UO (Fm-3m); RPBE; calculated band gap 0.0 eV
cubic aluminium arsenide; RPBE; static dielectric constant 12 [experiment: static permittivity 10.1 (zincblende, 300 K)]
cubic BaTiO3 (Pm-3m); MS2; formation energy -3.3 eV/atom [experiment: BaTiO3 (P4mm): formation enthalpy -3.4405 eV/atom (298 K)]
spinel manganese thiochromite (Fd3̄m, No. 227); BEEF-vdW; spin moment of Mn 4.05 μB; spin moment of Cr 2.79 μB [experiment: ordered moment 4.7 μB (for Mn, at 4.2 K, by neutron diffraction), ordered moment 3 μB (powder, for Cr, 4.2 K, neutron diffraction)]